First-principles data

Q: What does LDA give for monoclinic InGaO3 (C2/m, No. 12) (at 5 GPa) (remark: doubtful)?
A: The reciprocal of the direction-averaged inverse hole effective mass is 1.929 m_e.

Task: estimate the PBE+D3(BJ) result for zirconium trichloride (P6_3/mcm, No. 193) (+1.5% uniaxial strain along [1-100]).
Answer: cell volume per atom 26.4 Å³ per atom
Experimentally, unstrained ZrCl3 (C2/m) has a volume of 40.84 Å³/atom (diffraction).

Q: What does PBE give for an isolated sheet of Bi2 Se1 Te2?
A: The frequency of the lowest Γ-point optical mode (negative values denote imaginary frequencies) is 34.40 1/cm.

Q: What does PW91 give for Cs2MoLiF6 (Fm-3m) (remark: doubtful)?
A: The m_e* is 7.37 m_e.